{"formula": "Ta3NbS8", "sg": "R-3m, rhombohedral", "case": "on the lattice of Ta3NbSe8", "xc": "HSE06+D3(BJ)", "theoretical band gap [eV]": 0.00}
{"formula": "Hf3ZrO8", "sg": "C2/m, monoclinic", "xc": "HSEsol", "theoretical band gap [eV]": 5.28}
{"formula": "Ag2Cu2TiTe4", "sg": "I-42m, tetragonal", "case": "+1.5% biaxial strain in the (001) plane", "xc": "HSE06", "theoretical band gap [eV]": 1.63}
{"formula": "CuAgGa2Br8", "sg": "C2, monoclinic", "case": "at 3 GPa", "xc": "B3PW91", "theoretical band gap [eV]": 3.73}
{"formula": "BeCd2ZnS4", "sg": "R3m, rhombohedral", "case": "+2.4% uniaxial strain along [11-20], other dimensions held", "xc": "DD-RSH-CAM", "theoretical band gap [eV]": 3.09}
{"formula": "AgPS", "sg": "Pnma, orthorhombic", "xc": "HSE06", "theoretical band gap [eV]": 0.88}
{"formula": "KNaN2Cl", "sg": "C2/m, monoclinic", "xc": "HSE12s", "theoretical band gap [eV]": 0.00}
{"formula": "RbNa2SbO4", "sg": "I-42m, tetragonal", "case": "+2% biaxial strain in the (001) plane", "xc": "r²SCAN+D3(BJ)", "theoretical band gap [eV]": 3.34}
{"formula": "PtAl", "sg": "C2/m, monoclinic", "xc": "HISS", "theoretical band gap [eV]": 0.00, "observed": "PtAl (P213): band gap 0 eV (a metal, no gap)"}
{"formula": "Zn2CdHgS3Se", "sg": "Pm", "xc": "HSE06", "theoretical band gap [eV]": 1.53}
{"formula": "CaScSe2", "sg": "P4/mmm, tetragonal", "case": "on the lattice of CaYSe2", "xc": "revTPSS", "theoretical band gap [eV]": 0.00}
{"formula": "CuAu-I-type IrMn", "xc": "HSE06", "theoretical band gap [eV]": 0.00}
{"formula": "YScIn2N4", "sg": "P2/m, monoclinic", "case": "-1.2% biaxial strain in the (001) plane", "xc": "HSE06", "theoretical band gap [eV]": 2.91}
{"formula": "ZrVW2", "sg": "P4/mmm, tetragonal", "case": "on the lattice of NbVW2", "xc": "HSE12", "theoretical band gap [eV]": 0.00}
{"formula": "L12 Co3Pt", "xc": "MS-B86bl", "theoretical band gap [eV]": 0.00}
{"formula": "GeSiO4", "sg": "I41md", "case": "+1% uniaxial strain along [110]", "xc": "evGW@r²SCAN", "theoretical band gap [eV]": 6.68}
{"formula": "γ-SrRh2As2", "xc": "HSE06", "theoretical band gap [eV]": 0.00}
{"formula": "MgZnO2", "sg": "R-3m, rhombohedral", "case": "+1.6% uniaxial strain along [0001]", "xc": "MVS", "theoretical band gap [eV]": 3.12, "observed": "Mg0.5Zn0.5O (alloy): band gap 4.5 eV (film, metastable solid solution)"}
{"formula": "Cs4BeAs2", "sg": "R-3m, rhombohedral", "xc": "r2SCAN", "theoretical band gap [eV]": 1.23}
{"formula": "Cs2TeCl4I2", "sg": "I4/mmm", "xc": "DD-RSH-CAM", "theoretical band gap [eV]": 3.12}
{"formula": "Cs3La3S3Te2Se", "sg": "Cm", "xc": "r2SCAN", "theoretical band gap [eV]": 2.21}
{"formula": "BaCuInSn", "sg": "R3m, rhombohedral", "case": "on the lattice of BaPdInSn", "xc": "HSE06", "theoretical band gap [eV]": 0.00}
{"formula": "CuZn2BS4", "sg": "I-4, tetragonal", "xc": "mBJ", "theoretical band gap [eV]": 2.66}
{"formula": "TlGa4AlSb6", "sg": "P3m1, trigonal", "xc": "HSE06", "theoretical band gap [eV]": 0.00}
{"formula": "vanadium phosphide", "sg": "P-6m2, hexagonal", "xc": "HSE06", "theoretical band gap [eV]": 0.00}
{"formula": "rock-salt GaN", "sg": "Fm-3m", "xc": "HSE06", "theoretical band gap [eV]": 1.90, "observed": "GaN (2H, P63mc): band gap 3.44 eV (direct)"}
{"formula": "Ga5PAsSb3", "sg": "Imm2", "case": "at 1 GPa", "xc": "HISS+SOC", "theoretical band gap [eV]": 1.02}
{"formula": "ZrHfSn", "sg": "P4/nmm, tetragonal", "xc": "optB88-vdW", "theoretical band gap [eV]": 0.00}
{"formula": "argutite (germanium dioxide)", "case": "+1.6% uniaxial strain along [001]", "xc": "rSCAN", "theoretical band gap [eV]": 2.10, "observed": "unstrained GeO2 (rutile, P42/mnm): band gap 4.68 eV (10 K, optical absorption)"}
{"formula": "Rb2KTlBr4", "sg": "P2/m, monoclinic", "xc": "PBEsol", "theoretical band gap [eV]": 3.60}
{"formula": "ScGa2AlN4", "sg": "Pmm2, orthorhombic", "xc": "HSE06", "theoretical band gap [eV]": 3.75}
{"formula": "L21 TaFe2Al", "case": "at 16 GPa", "xc": "PBEsol+DMFT", "theoretical band gap [eV]": 0.28}